{"compound": "VBO4", "space_group": "I-4", "method": "r²SCAN", "volume [Å³ per atom]": 14}
{"compound": "KVMoO6", "space_group": "Cc, No. 9", "method": "r²SCAN", "volume [Å³ per atom]": 15}
{"compound": "Ca4HoO(BO3)3", "space_group": "Cm, No. 8", "method": "r²SCAN", "volume [Å³ per atom]": 12}
{"compound": "CrAl4Si2", "space_group": "Cmcm, No. 63", "method": "r²SCAN", "volume [Å³ per atom]": 15}
{"compound": "CaRe4B4", "space_group": "P4_2/n, No. 86", "method": "PBEsol", "volume [Å³ per atom]": 13}
{"compound": "BaSrCu4O8", "space_group": "Cmmm, No. 65", "method": "HSE06", "volume [Å³ per atom]": 15}
{"compound": "Ac2Te3S2", "space_group": "Cmcm, No. 63", "method": "r²SCAN", "volume [Å³ per atom]": 31}
{"compound": "NaLuMg6S8", "space_group": "R-3m, No. 166", "method": "HSE06", "volume [Å³ per atom]": 23}
{"compound": "B2 MgPd", "system": "no spin", "method": "r2SCAN+rVV10", "volume [Å³ per atom]": 16, "observed": "MgPd (Pm-3m): volume = 15.19 Å³/atom (diffraction)"}
{"compound": "GeAs2S", "space_group": "Pmn2_1, No. 31", "method": "r2SCAN+rVV10", "volume [Å³ per atom]": 22}
{"compound": "CoNi3Ge3Sb9", "space_group": "R-3", "method": "r²SCAN", "volume [Å³ per atom]": 22}
{"compound": "PbBi2", "space_group": "P-3m1, No. 164", "method": "r2SCAN+rVV10", "volume [Å³ per atom]": 33}
{"compound": "LiAg11Au4", "space_group": "I4/mmm, No. 139", "method": "r²SCAN", "volume [Å³ per atom]": 17}
{"compound": "ordered In0.8Ga0.2N", "space_group": "I-4, No. 82", "method": "r²SCAN", "volume [Å³ per atom]": 15}
{"compound": "NiO2", "space_group": "C2/m, No. 12", "method": "r²SCAN", "volume [Å³ per atom]": 9}
{"compound": "Gd2MnAl3", "space_group": "R-3m, No. 166", "method": "r²SCAN", "volume [Å³ per atom]": 20}
{"compound": "ZnBe2S3", "space_group": "Imm2, No. 44", "method": "HSE06", "volume [Å³ per atom]": 16}
{"compound": "Cs4Zn5BeTe8", "space_group": "I222, No. 23", "method": "r²SCAN", "volume [Å³ per atom]": 34}
{"compound": "Ni2PtSb", "space_group": "I4/mmm, No. 139", "method": "r²SCAN", "volume [Å³ per atom]": 14}
{"compound": "Ca2YP2", "space_group": "P-3m1, No. 164", "method": "r²SCAN", "volume [Å³ per atom]": 30}
{"compound": "distorted perovskite CaHfS3", "method": "r2SCAN+rVV10", "volume [Å³ per atom]": 22}
{"compound": "CuIn7Se10", "space_group": "P1", "method": "r²SCAN", "volume [Å³ per atom]": 30}
{"compound": "CaWON2", "space_group": "P32", "method": "rev-vdW-DF2", "volume [Å³ per atom]": 12}
{"compound": "CoNi3Si8", "space_group": "R-3m, No. 166", "method": "r²SCAN", "volume [Å³ per atom]": 13}
{"compound": "Zr4Al3C6", "space_group": "P6_3/mmc, No. 194", "method": "r²SCAN", "volume [Å³ per atom]": 12}
{"compound": "Lu2O2(O2)", "space_group": "C2/m", "method": "r²SCAN", "volume [Å³ per atom]": 12}
{"compound": "TaIr", "space_group": "Cmcm, No. 63", "method": "r²SCAN", "volume [Å³ per atom]": 16, "observed": "TaIr (Pmma): volume = 15.47 Å³/atom (diffraction)"}
{"compound": "Co2Pt", "space_group": "Immm, No. 71", "method": "r²SCAN", "volume [Å³ per atom]": 13}
{"compound": "Re2OsC", "space_group": "P-6m2, No. 187", "method": "r²SCAN", "volume [Å³ per atom]": 12}
{"compound": "MgZnAsI", "space_group": "R-3m", "method": "r²SCAN", "volume [Å³ per atom]": 25}
{"compound": "CdGa2SiAs4", "space_group": "I-42m", "method": "r2SCAN+rVV10", "volume [Å³ per atom]": 23}
{"compound": "LiBeP", "space_group": "P6_3mc, No. 186", "method": "r²SCAN", "volume [Å³ per atom]": 12, "observed": "LiBeP (P4/nmm): volume = 13.15 Å³/atom (diffraction)"}